First-principles data

| formula | space group | case | theory | result | lab value |
|---|---|---|---|---|---|
| orthorhombic cobalt zirconium hexafluoride | Amm2, #38 | - | r2SCAN+U | atomic volume 16.5 Å^3/atom | CoZrF6 (R-3): volume 15.07 Å³/atom (diffraction) |
| cubic V2SiO4 | Fd-3m, #227 | - | r2SCAN+U | mass per unit volume 4.61 g/cm^3; energy relative to the most stable decomposition products -58 meV atom⁻¹ | - |
| triclinic Fe3Br6Cl2 | P1, #1 | - | DFT-r2SCAN | site magnetic moment (max.) 3.66 Bohr magnetons; Js 0.22 T; ferromagnetic stabilization energy relative to the lowest competing magnetic order -76 meV per magnetic atom | - |
| rhombohedral PtMnF6 | R-3, #148 | - | r2SCAN+U+rVV10 | atomic volume 12.7 Å^3/atom | volume 13.30 Å³/atom (diffraction) |
| NaTi2Se3 | P-3m1 | - | DFT-r2SCAN | mass per unit volume 4.77 g/cm^3; energy relative to the most stable decomposition products 49 meV atom⁻¹; cohesive energy (E_coh) 4.31 eV/atom; density of states at the Fermi energy 0.71 per eV per atom | - |
| cubic BZO | Pm-3m, #221 | - | PBE0 | calculated lowest direct bandgap 5.73 eV; mass per unit volume 6.23 g/cm^3; energy relative to the most stable decomposition products -49 meV atom⁻¹ | smallest direct gap 5.3 eV (cubic perovskite, Gamma-Gamma), density 6.26 g/cm³ (cubic, theoretical density) |
| vacancy-ordered double perovskite cesium hexabromopalladate | - | - | optB86b-vdW | E_f -1.08 eV/atom | - |
| orthorhombic Fe4Sr4O11 | Cmmm, #65 | - | r2SCAN+U | reaction energy for O2 evolution 1.58 eV per molecule; weight fraction released as O2 in the first step 2.1 % | - |
| cubic ZnAu3 | Pm-3m, #221 | - | DFT-r2SCAN | calculated band-gap energy 0.00 eV | - |
| orthorhombic CrFeMnS4 | Imma, #74 | - | DFT-r2SCAN | site magnetic moment (max.) 3.94 Bohr magnetons; Js 0.28 T; ferromagnetic stabilization energy relative to the lowest competing magnetic order -275 meV per magnetic atom | - |
| RuBi4Br2 | I4/m | - | DFT-PBE | mass per unit volume 7.15 g/cm^3; energy relative to the most stable decomposition products -24 meV atom⁻¹; cohesive energy (E_coh) 3.12 eV/atom | - |
| Na2CuV2F14 | P21 | - | r2SCAN+U+rVV10 | site magnetic moment (max.) 0.73 Bohr magnetons; Js 0.00 T; ferromagnetic stabilization energy relative to the lowest competing magnetic order -71 meV per magnetic atom | - |
| LaTiTaO6 | C2 | - | DFT-HSE06 | calculated lowest direct bandgap 5.38 eV | - |
| tetragonal Mn2OBr2 | I4/mmm, #139 | - | r2SCAN+U | mass per unit volume 4.20 g/cm^3 | - |
| orthorhombic antimony selenide bromide | Pnma, #62 | - | r2SCAN+rVV10 | mass per unit volume 5.37 g/cm^3; cohesive energy (E_coh) 2.82 eV/atom | density 5.57 g/cm³ (298 K, X-ray) |
| monoclinic SrPS3 | P21/c, #14 | - | DFT-PBE | total magnetic moment per atom 0.00 μB/atom | - |
| orthorhombic Pt5Mn3Ti2Sb5 | Imm2, #44 | - | DFT-r2SCAN | E_f -0.73 eV/atom | - |
| tetragonal Ga3V5 | I4/mcm, #140 | - | DFT-PBE | mass per unit volume 6.86 g/cm^3; energy relative to the most stable decomposition products 1 meV atom⁻¹; cohesive energy (E_coh) 4.54 eV/atom; density of states at the Fermi energy 0.90 per eV per atom | - |
| LiAl(SO4)2 | C2/m | - | DFT-HSE06 | total magnetic moment per atom 0.00 μB/atom | - |
| trigonal Bi3Te3BrCl2 | P31m, #157 | - | r2SCAN+rVV10 | atomic volume 33.9 Å^3/atom | - |
| orthorhombic beryllium orthosilicate | Pmn21, #31 | - | DFT-HSE06 | atomic volume 8.7 Å^3/atom | Be2SiO4 (R-3): volume 8.75 Å³/atom (298 K, diffraction) |
| orthorhombic Mo2SiO4 | Fddd, #70 | - | r2SCAN+U | site magnetic moment (max.) 2.10 Bohr magnetons; Js 0.00 T | - |
| orthorhombic caesium metaphosphate | P212121, #19 | gap: HSE06 | the Bethe-Salpeter equation (on r2SCAN's bands) | lowest singlet exciton binding energy from the Bethe–Salpeter equation 1.168 eV; ΔEST 245.9 meV | - |
| rhombohedral MoNiNaF6 | R3, #146 | - | r2SCAN+U | E_f -2.66 eV/atom | - |
| monoclinic Sr2As2O3Se2 | C2/c, #15 | - | DFT-r2SCAN | atomic volume 23.1 Å^3/atom | - |
| TaVRu2 | Fm-3m | - | DFT-r2SCAN | E_f -0.35 eV/atom | - |
| orthorhombic GaCu2SiPS3 | Pmn21, #31 | - | DFT-r2SCAN | bulk modulus 86 GPa | - |
| KPtP | P213 | - | DFT-r2SCAN | mass per unit volume 6.54 g/cm^3; energy relative to the most stable decomposition products -84 meV atom⁻¹; cohesive energy (E_coh) 4.06 eV/atom; density of states at the Fermi energy 0.19 per eV per atom | - |
| hexagonal BiNaCs6Te | P-6, #174 | - | DFT-PBE | mass per unit volume 3.38 g/cm^3; cohesive energy (E_coh) 1.63 eV/atom | - |
| orthorhombic LiSi2B | C2221, #20 | - | DFT-r2SCAN | mass per unit volume 2.34 g/cm^3; energy relative to the most stable decomposition products 78 meV atom⁻¹; cohesive energy (E_coh) 4.36 eV/atom | - |
| La8Ru3I4 | R-3m | - | r2SCAN+rVV10 | energy relative to the most stable decomposition products -3 meV atom⁻¹; density of states at the Fermi energy 0.53 per eV per atom | - |
| rhombohedral MoNbCu3O7 | R3m, #160 | non-spin-polarized | DFT-PBE | E_f -1.50 eV/atom | - |